{"formula": "monoclinic In2GaAlS6", "sg": "Cm, No. 8", "case": "+1% biaxial strain in the (010) plane", "xc": "DFT-PBEsol", "maximum first-shell bond length around indium [Å]": 2.964, "out-of-plane strain ε_⊥ for the (010) orientation [%]": -0.317}
{"formula": "cubic KLaHfBiO6", "sg": "F-43m, No. 216", "xc": "DFT-PBEsol", "atomic volume [Å3/atom]": 14.8}
{"formula": "cubic BaSrHfZrO6", "sg": "F-43m, No. 216", "case": "on the lattice of BaSrHfTiO6", "xc": "DFT-PBE", "remark": "doubtful", "direction-averaged hole mass m_h (harmonic mean) [m_e]": 1.205}
{"formula": "YScInN3", "sg": "C2/m", "case": "at 8 GPa", "xc": "DFT-r2SCAN", "direction-averaged hole mass m_h (harmonic mean) [m_e]": 0.580}
{"formula": "orthorhombic MgCuO2", "sg": "Pmn2_1, No. 31", "xc": "SevenNet-0 (machine-learned potential)", "remark": "without LO-TO splitting", "maximum zone-center phonon frequency (no LO-TO splitting) [1/cm]": 508}
{"formula": "Ta2O5", "sg": "Cmmm", "case": "+4.5% uniaxial strain along [001], other dimensions held", "observed": "unstrained Ta2O5 (Amm2): band gap 4.0 eV (powder, diffuse reflectance)", "xc": "DFT-PBE", "calculated minimum direct band gap [eV]": 2.350}
{"formula": "LaYPt4Si4", "sg": "Cmmm", "xc": "PET-OMAD-S (machine-learned potential)", "remark": "without LO-TO splitting", "maximum zone-center phonon frequency (no LO-TO splitting) [1/cm]": 364}
{"formula": "monoclinic TiV3O8", "sg": "P2/m, No. 10", "case": "+1% biaxial strain in the (001) plane, other dimensions held", "xc": "DFT-PBEsol", "density of states within about 0.4 eV of the Fermi energy [states/eV per atom]": 0.488, "spin polarization ratio near the Fermi energy [%]": 81.35, "largest local magnetic moment (spin contribution) [μB]": 1.149, "ΔE vs. the undeformed cell [meV/atom]": 2.984, "average in-plane stress (tensile positive) [GPa]": 5.289}
{"formula": "monoclinic CdHg5Te6", "sg": "C2, No. 5", "xc": "PET-OMat-S (machine-learned potential)", "atomic volume [Å3/atom]": 33.6}
{"formula": "orthorhombic AgCu5Al6", "sg": "Pmmm, No. 47", "xc": "MACE-MPA-0 (machine-learned potential)", "bulk modulus [GPa]": 107}
{"formula": "trigonal Hf2ZrO6", "sg": "P-3m1, No. 164", "case": "on the lattice of Hf2TiO6", "xc": "DFT-r2SCAN", "direction-averaged hole mass m_h (harmonic mean) [m_e]": 0.700}
{"formula": "antifluorite dilithium oxide", "case": "+2.4% biaxial strain in the (110) plane", "xc": "PBE+D3", "ΔE vs. the undeformed cell [meV/atom]": 5.423, "average in-plane stress (tensile positive) [GPa]": 4.099}